## FeRhCoSi (space group #216), under uniaxial strain of +2% in the [001] direction
r2SCAN meta-GGA results
density: 8.357 g/cm³
mean distance to the nearest neighbour: 2.513 Å
shortest distance from Si to its first shell of neighbours: 2.513 Å
longest distance from Si to its first shell of neighbours: 2.513 Å
mean transverse strain: -0.803 %

## Nb4MoAl (space group #123)
r2SCAN meta-GGA results
density: 7.980 g/cm³
mean distance to the nearest neighbour: 2.807 Å
lattice constant a: 3.331 Å
lattice constant c: 9.273 Å
mean distance from the Nb site to its 14 nearest neighbours: 3.005 Å

## PdPtAgIn (space group #139)
r2SCAN meta-GGA results
density: 12.97 g/cm³
mean distance to the nearest neighbour: 2.786 Å
lattice constant a: 4.329 Å
lattice constant c: 14.32 Å
mean distance from the In site to its 12 nearest neighbours: 2.872 Å

## CoWF6 (space group #148)
DFT (PBEsol) results
remark: doubtful
density: 5.418 g/cm³
lattice constant a: 5.218 Å
lattice constant c: 13.91 Å
mean distance from the Co site to its 6 nearest neighbours: 2.029 Å

## Cd2Ge2BiAs3 (space group #5)
r2SCAN meta-GGA results
density: 6.093 g/cm³
mean distance to the nearest neighbour: 2.535 Å
lattice constant a: 13.07 Å
lattice constant b: 6.071 Å
lattice constant c: 6.204 Å
β of the conventional cell: 117.2 °

## LaSb2 (space group #14)
DFT (PBEsol) results
density: 7.212 g/cm³
mean distance to the nearest neighbour: 3.018 Å
lattice constant a: 4.447 Å
lattice constant b: 7.298 Å
lattice constant c: 11.46 Å
β of the conventional cell: 108.8 °

## Lu3ScIn4 (space group I4/mmm)
r2SCAN meta-GGA results
density: 8.895 g/cm³
mean distance to the nearest neighbour: 3.197 Å
lattice constant a: 6.674 Å
lattice constant c: 8.626 Å
mean distance from Sc to its 12 nearest neighbours: 3.243 Å
mean distance from Lu to its 12 nearest neighbours: 3.243 Å

## ZnCd3O4 (space group #47)
r2SCAN meta-GGA results
density: 7.908 g/cm³
mean distance to the nearest neighbour: 2.252 Å
lattice constant a: 3.233 Å
lattice constant b: 4.635 Å
lattice constant c: 6.540 Å
mean distance from the Zn site to its 6 nearest neighbours: 2.233 Å

## HfTaF6 (space group #225)
r2SCAN meta-GGA results
remark: doubtful: a missing or small moment may come from starting with too little spin, or none
density: 5.579 g/cm³
mean distance to the nearest neighbour: 2.052 Å
lattice constant a: 8.261 Å
mean distance from the Ta site to its 6 nearest neighbours: 2.083 Å

## PtNi2Ge3 (space group #123)
r2SCAN meta-GGA results
density: 10.71 g/cm³
mean distance to the nearest neighbour: 2.582 Å
lattice constant a: 2.990 Å
lattice constant c: 9.199 Å
mean distance from the Ge site to its first shell of neighbours: 2.755 Å

## WSeS (space group #187), 2/2 SL
r2SCAN+D3(BJ) results
density: 8.504 g/cm³
mean distance to the nearest neighbour: 2.467 Å
lattice constant a: 3.229 Å
lattice constant c: 12.75 Å
mean distance from Se to its 3 nearest neighbours: 2.516 Å
mean distance from S to its 3 nearest neighbours: 2.419 Å

## YHf2 (space group #166)
r2SCAN meta-GGA results
density: 9.746 g/cm³
mean distance to the nearest neighbour: 3.136 Å
lattice constant a: 3.313 Å
lattice constant c: 23.97 Å
mean distance from the Hf site to its 12 nearest neighbours: 3.268 Å

## Ba2LuPO6 (space group #225), (001) plane strained biaxially by +0.8%
r2SCAN meta-GGA results
density: 7.515 g/cm³
mean distance to the nearest neighbour: 2.018 Å
shortest distance from Ba to its first shell of neighbours: 2.828 Å
longest distance from Ba to its first shell of neighbours: 2.847 Å
strain normal to the (001) plane: -0.596 %

## MgBeSn2P2As2 (space group #1)
HSE06 hybrid DFT results
density: 4.278 g/cm³
mean distance to the nearest neighbour: 2.347 Å
lattice constant a: 5.699 Å
lattice constant b: 5.704 Å
lattice constant c: 7.009 Å
mean distance from Be to its 4 nearest neighbours: 2.252 Å

## SnPb5S2Te4 (space group Cm)
r2SCAN meta-GGA results
density: 7.408 g/cm³
mean distance to the nearest neighbour: 2.992 Å
lattice constant a: 19.82 Å
lattice constant b: 4.467 Å
lattice constant c: 9.056 Å
β of the conventional cell: 104.8 °

## NbVC (space group #129)
r2SCAN meta-GGA results
density: 7.075 g/cm³
mean distance to the nearest neighbour: 2.054 Å
lattice constant a: 3.167 Å
lattice constant c: 7.296 Å
mean distance from the V site to its first shell of neighbours: 1.992 Å

## TiRu5Al4 (space group #123)
r2SCAN meta-GGA results
density: 8.124 g/cm³
mean distance to the nearest neighbour: 2.595 Å
lattice constant a: 3.008 Å
lattice constant c: 14.93 Å
mean distance from the Ti site to its 14 nearest neighbours: 2.786 Å

## Ba2RuRhSn2 (space group #115)
DFT (PBEsol) results
density: 7.120 g/cm³
mean distance to the nearest neighbour: 2.891 Å
lattice constant a: 4.593 Å
lattice constant c: 7.915 Å
mean distance from the Sn site to its 4 nearest neighbours: 2.654 Å

## GaAl2BAs4 (space group #160)
r2SCAN meta-GGA results
density: 4.373 g/cm³
mean distance to the nearest neighbour: 2.313 Å
lattice constant a: 3.864 Å
lattice constant c: 38.24 Å
mean distance from the As site to its first shell of neighbours: 2.369 Å

## CaTiPd2 (space group #123)
r2SCAN meta-GGA results
density: 6.696 g/cm³
mean distance to the nearest neighbour: 2.800 Å
lattice constant a: 3.236 Å
lattice constant c: 7.125 Å
mean distance from the Pd site to its 5 nearest neighbours: 2.710 Å

## TaTi2CN2 (space group #8)
r2SCAN meta-GGA results
density: 8.419 g/cm³
mean distance to the nearest neighbour: 2.160 Å
lattice constant a: 7.542 Å
lattice constant b: 2.953 Å
lattice constant c: 5.790 Å
β of the conventional cell: 104.4 °

## TaRu2Cu (space group #225)
r2SCAN meta-GGA results
density: 13.10 g/cm³
mean distance to the nearest neighbour: 2.640 Å
lattice constant a: 6.096 Å
mean distance from the Cu site to its 8 nearest neighbours: 2.640 Å

## MgHg2ZnO4 (space group #8)
r2SCAN meta-GGA results
density: 8.038 g/cm³
mean distance to the nearest neighbour: 2.019 Å
lattice constant a: 11.24 Å
lattice constant b: 3.353 Å
lattice constant c: 6.163 Å
β of the conventional cell: 99.25 °

## Ta6AgSn (space group Pm-3)
r2SCAN meta-GGA results
density: 15.01 g/cm³
mean distance to the nearest neighbour: 2.696 Å
lattice constant a: 5.256 Å
mean distance from the Ag site to its 12 nearest neighbours: 2.935 Å

## CoAg3C6P6 (space group #162)
r2SCAN meta-GGA results
density: 2.970 g/cm³
mean distance to the nearest neighbour: 1.747 Å
lattice constant c: 7.834 Å
mean distance from the P site to its first shell of neighbours: 1.582 Å

## HgSO4 (space group #31)
HSE06 hybrid DFT results
density: 6.239 g/cm³
mean distance to the nearest neighbour: 1.598 Å
lattice constant a: 6.555 Å
lattice constant b: 4.885 Å
lattice constant c: 4.932 Å
mean distance from the Hg site to its 6 nearest neighbours: 2.459 Å
lab value: density = 6.47 g/cm³ (orthorhombic, 298 K), a = 6.572, b = 4.778, c = 4.812 Å (diffraction, on the paper's own axes)

## LaCoBN (space group P4/nmm)
r2SCAN meta-GGA results
density: 7.245 g/cm³
mean distance to the nearest neighbour: 1.909 Å
lattice constant a: 3.721 Å
lattice constant c: 7.373 Å
mean distance from the La site to its 5 nearest neighbours: 2.620 Å

## B33 HfPt (space group Cmcm)
DFT (PBEsol) results
density: 17.04 g/cm³
mean distance to the nearest neighbour: 2.716 Å
lattice constant a: 3.345 Å
lattice constant b: 10.23 Å
lattice constant c: 4.258 Å
mean distance from the Pt site to its 9 nearest neighbours: 2.808 Å

## Bi4S4Br2ICl (space group Fmm2)
HSE06+D3 results
density: 5.461 g/cm³
mean distance to the nearest neighbour: 2.824 Å
lattice constant a: 8.251 Å
lattice constant b: 11.04 Å
lattice constant c: 17.18 Å
mean distance from I to its 2 nearest neighbours: 3.070 Å

## LaInSi (space group #194)
DFT (PBEsol) results
density: 6.402 g/cm³
mean distance to the nearest neighbour: 2.825 Å
lattice constant a: 4.449 Å
lattice constant c: 8.529 Å
mean distance from the In site to its 3 nearest neighbours: 2.569 Å

## In3BNP3 (space group #8)
r2SCAN meta-GGA results
density: 4.914 g/cm³
mean distance to the nearest neighbour: 2.095 Å
lattice constant a: 12.46 Å
lattice constant b: 3.801 Å
lattice constant c: 6.653 Å
β of the conventional cell: 97.73 °

## In2GaAlSb2AsP (space group Cm)
r2SCAN meta-GGA results
density: 5.020 g/cm³
mean distance to the nearest neighbour: 2.515 Å
lattice constant a: 14.18 Å
lattice constant b: 4.305 Å
lattice constant c: 7.430 Å
β of the conventional cell: 99.57 °